First-principles data

At the r²SCAN level, OsSb2 (Pnnm) shows a Pugh's ratio B/G of 1.41, a speed of sound (longitudinal) of 4.95 km/s, a v_t of 2.99 km/s, an average speed of sound of 3.30 km/s, a θ_D of 353 K and a minimum lattice thermal conductivity κ_min of 0.78 W/m·K.

According to r²SCAN, Gd5Ge3O (P63/mcm) (remark: metallic, and in good metals electrons carry most of the heat) has a Pugh's ratio B/G of 1.57, a speed of sound (longitudinal) of 4.31 km/s, a v_t of 2.53 km/s, an average speed of sound of 2.80 km/s, a θ_D of 297 K and a minimum lattice thermal conductivity κ_min of 0.66 W/m·K.

According to r²SCAN, ordered Zr0.5Ti0.5Cu2 (P4/mmm) (remark: metallic, and in good metals electrons carry most of the heat) has a Pugh's ratio B/G of 3.94, a speed of sound (longitudinal) of 4.99 km/s, a v_t of 2.17 km/s, an average speed of sound of 2.45 km/s, a θ_D of 301 K and a minimum lattice thermal conductivity κ_min of 0.88 W/m·K.

At the r²SCAN level, LaYIrO6 (P-31c) shows a Pugh's ratio B/G of 2.66, a speed of sound (longitudinal) of 5.43 km/s, a v_t of 2.72 km/s, an average speed of sound of 3.05 km/s, a θ_D of 370 K and a minimum lattice thermal conductivity κ_min of 1.0 W/m·K.

According to r²SCAN, thiospinel Ni2CoS4 (remark: metallic, and in good metals electrons carry most of the heat) has a Pugh's ratio B/G of 1.97, a speed of sound (longitudinal) of 5.59 km/s, a v_t of 3.08 km/s, an average speed of sound of 3.43 km/s, a θ_D of 411 K and a minimum lattice thermal conductivity κ_min of 1.1 W/m·K.

At the r²SCAN level, CaGaIrO6 (P-31c) shows a Pugh's ratio B/G of 2.45, a speed of sound (longitudinal) of 5.34 km/s, a v_t of 2.75 km/s, an average speed of sound of 3.08 km/s, a θ_D of 395 K and a minimum lattice thermal conductivity κ_min of 1.1 W/m·K.

At the r2SCAN+rVV10 level, Ta4Pd3Te16 (C2/m) (remark: metallic, and in good metals electrons carry most of the heat) shows a Pugh's ratio B/G of 1.91, a speed of sound (longitudinal) of 2.76 km/s, a v_t of 1.53 km/s, an average speed of sound of 1.71 km/s, a θ_D of 169 K and a minimum lattice thermal conductivity κ_min of 0.36 W/m·K. In the lab, it shows a Debye temperature of 148.8 K (calorimetric, T³ term of the low-temperature heat capacity).

At the r2SCAN+rVV10 level, C14H15NO2 (P-1) shows a Pugh's ratio B/G of 2.57, a speed of sound (longitudinal) of 3.71 km/s, a v_t of 1.88 km/s, an average speed of sound of 2.10 km/s, a θ_D of 308 K and a minimum lattice thermal conductivity κ_min of 1.0 W/m·K.

At the r²SCAN level, fergusonite-type SmTaO4 shows a Pugh's ratio B/G of 2.16, a speed of sound (longitudinal) of 5.46 km/s, a v_t of 2.92 km/s, an average speed of sound of 3.26 km/s, a θ_D of 415 K and a minimum lattice thermal conductivity κ_min of 1.1 W/m·K.

According to r²SCAN, Y2Mn2C3 (C2/m) (remark: metallic, and in good metals electrons carry most of the heat) has a Pugh's ratio B/G of 1.77, a speed of sound (longitudinal) of 6.42 km/s, a v_t of 3.64 km/s, an average speed of sound of 4.05 km/s, a θ_D of 508 K and a minimum lattice thermal conductivity κ_min of 1.4 W/m·K.

According to r²SCAN, PtS2 (Pnma) has a Pugh's ratio B/G of 1.97, a speed of sound (longitudinal) of 4.37 km/s, a v_t of 2.41 km/s, an average speed of sound of 2.68 km/s, a θ_D of 301 K and a minimum lattice thermal conductivity κ_min of 0.73 W/m·K.

At the r²SCAN level, SmIr3B2 (P6/mmm) (remark: metallic, and in good metals electrons carry most of the heat) shows a Pugh's ratio B/G of 2.06, a speed of sound (longitudinal) of 5.28 km/s, a v_t of 2.87 km/s, an average speed of sound of 3.20 km/s, a θ_D of 399 K and a minimum lattice thermal conductivity κ_min of 1.1 W/m·K.

At the r²SCAN level, Ba6YCu3O11 (Cm) shows a Pugh's ratio B/G of 2.29, a speed of sound (longitudinal) of 4.67 km/s, a v_t of 2.45 km/s, an average speed of sound of 2.74 km/s, a θ_D of 318 K and a minimum lattice thermal conductivity κ_min of 0.81 W/m·K.

At the r²SCAN level, LaNi3Ga4 (P4/mmm) (remark: metallic, and in good metals electrons carry most of the heat) shows a Pugh's ratio B/G of 3.17, a speed of sound (longitudinal) of 4.57 km/s, a v_t of 2.15 km/s, an average speed of sound of 2.42 km/s, a θ_D of 285 K and a minimum lattice thermal conductivity κ_min of 0.77 W/m·K.

According to r²SCAN, Fe2NiPt6 (Fmmm) (remark: metallic, and in good metals electrons carry most of the heat) has a Pugh's ratio B/G of 2.64, a speed of sound (longitudinal) of 4.56 km/s, a v_t of 2.29 km/s, an average speed of sound of 2.56 km/s, a θ_D of 315 K and a minimum lattice thermal conductivity κ_min of 0.87 W/m·K.

According to r²SCAN, RhZn3Ga (P2_13) (remark: metallic, and in good metals electrons carry most of the heat) has a Pugh's ratio B/G of 2.68, a speed of sound (longitudinal) of 4.76 km/s, a v_t of 2.38 km/s, an average speed of sound of 2.67 km/s, a θ_D of 328 K and a minimum lattice thermal conductivity κ_min of 0.90 W/m·K.

According to r²SCAN, Sc2Hf2Sn2C (I4/mmm) (remark: metallic, and in good metals electrons carry most of the heat) has a Pugh's ratio B/G of 1.97, a speed of sound (longitudinal) of 4.63 km/s, a v_t of 2.55 km/s, an average speed of sound of 2.84 km/s, a θ_D of 306 K and a minimum lattice thermal conductivity κ_min of 0.71 W/m·K.

At the r2SCAN+rVV10 level, RuBi4I2 (I4/m) shows a Pugh's ratio B/G of 2.14, a speed of sound (longitudinal) of 1.91 km/s, a v_t of 1.02 km/s, an average speed of sound of 1.14 km/s, a θ_D of 105 K and a minimum lattice thermal conductivity κ_min of 0.21 W/m·K.

At the r2SCAN+rVV10 level, Al7Se10 (R32) shows a Pugh's ratio B/G of 1.34, a speed of sound (longitudinal) of 3.81 km/s, a v_t of 2.33 km/s, an average speed of sound of 2.58 km/s, a θ_D of 261 K and a minimum lattice thermal conductivity κ_min of 0.55 W/m·K.

According to r²SCAN, HfZrRuRh (F-43m) (remark: metallic, and in good metals electrons carry most of the heat) has a Pugh's ratio B/G of 4.58, a speed of sound (longitudinal) of 4.64 km/s, a v_t of 1.91 km/s, an average speed of sound of 2.16 km/s, a θ_D of 249 K and a minimum lattice thermal conductivity κ_min of 0.71 W/m·K.

At the r²SCAN level, Ba2SrBiO5 (Cmc2_1) (remark: metallic, and in good metals electrons carry most of the heat) shows a Pugh's ratio B/G of 2.33, a speed of sound (longitudinal) of 4.11 km/s, a v_t of 2.15 km/s, an average speed of sound of 2.40 km/s, a θ_D of 272 K and a minimum lattice thermal conductivity κ_min of 0.67 W/m·K.

According to r2SCAN+rVV10, Y4BiTe3 (I4/mmm) (remark: metallic, and in good metals electrons carry most of the heat) has a Pugh's ratio B/G of 2.14, a speed of sound (longitudinal) of 4.03 km/s, a v_t of 2.16 km/s, an average speed of sound of 2.41 km/s, a θ_D of 233 K and a minimum lattice thermal conductivity κ_min of 0.49 W/m·K.

According to r2SCAN+rVV10, Ca3PbI8 (R-3m) has a Pugh's ratio B/G of 1.91, a speed of sound (longitudinal) of 2.30 km/s, a v_t of 1.28 km/s, an average speed of sound of 1.42 km/s, a θ_D of 123 K and a minimum lattice thermal conductivity κ_min of 0.23 W/m·K.

At the r²SCAN level, anatase-type TaON shows a Pugh's ratio B/G of 3.02, a speed of sound (longitudinal) of 5.98 km/s, a v_t of 2.87 km/s, an average speed of sound of 3.22 km/s, a θ_D of 407 K and a minimum lattice thermal conductivity κ_min of 1.2 W/m·K.

At the r2SCAN+rVV10 level, Cs2MoO2S2 (P21/c) shows a Pugh's ratio B/G of 1.94, a speed of sound (longitudinal) of 2.81 km/s, a v_t of 1.56 km/s, an average speed of sound of 1.73 km/s, a θ_D of 170 K and a minimum lattice thermal conductivity κ_min of 0.36 W/m·K.

At the r²SCAN level, Y2RhAu3Al4 (P-4m2) (remark: metallic, and in good metals electrons carry most of the heat) shows a Pugh's ratio B/G of 3.01, a speed of sound (longitudinal) of 4.39 km/s, a v_t of 2.11 km/s, an average speed of sound of 2.37 km/s, a θ_D of 265 K and a minimum lattice thermal conductivity κ_min of 0.67 W/m·K.

According to r²SCAN, ZnSiN2 (I-42d) has a Pugh's ratio B/G of 1.69, a speed of sound (longitudinal) of 8.87 km/s, a v_t of 5.10 km/s, an average speed of sound of 5.66 km/s, a θ_D of 776 K and a minimum lattice thermal conductivity κ_min of 2.3 W/m·K.

At the r²SCAN level, Y6RuO12 (R-3) shows a Pugh's ratio B/G of 2.40, a speed of sound (longitudinal) of 6.65 km/s, a v_t of 3.44 km/s, an average speed of sound of 3.85 km/s, a θ_D of 482 K and a minimum lattice thermal conductivity κ_min of 1.3 W/m·K.

According to r²SCAN, BaSrGe3 (Cmcm) (remark: metallic, and in good metals electrons carry most of the heat) has a Pugh's ratio B/G of 1.90, a speed of sound (longitudinal) of 3.55 km/s, a v_t of 1.97 km/s, an average speed of sound of 2.20 km/s, a θ_D of 214 K and a minimum lattice thermal conductivity κ_min of 0.45 W/m·K.

At the r²SCAN level, Fe2NiRh5 (I4/mmm) (remark: metallic, and in good metals electrons carry most of the heat) shows a Pugh's ratio B/G of 2.12, a speed of sound (longitudinal) of 5.87 km/s, a v_t of 3.16 km/s, an average speed of sound of 3.53 km/s, a θ_D of 445 K and a minimum lattice thermal conductivity κ_min of 1.2 W/m·K.

According to r2SCAN+rVV10, Cu2InTe2S (Cc) (remark: metallic, and in good metals electrons carry most of the heat) has a Pugh's ratio B/G of 3.29, a speed of sound (longitudinal) of 3.84 km/s, a v_t of 1.78 km/s, an average speed of sound of 2.01 km/s, a θ_D of 205 K and a minimum lattice thermal conductivity κ_min of 0.49 W/m·K.

According to r²SCAN, AuGaO2 (R-3m) has a Pugh's ratio B/G of 2.98, a speed of sound (longitudinal) of 5.01 km/s, a v_t of 2.41 km/s, an average speed of sound of 2.71 km/s, a θ_D of 353 K and a minimum lattice thermal conductivity κ_min of 1.0 W/m·K.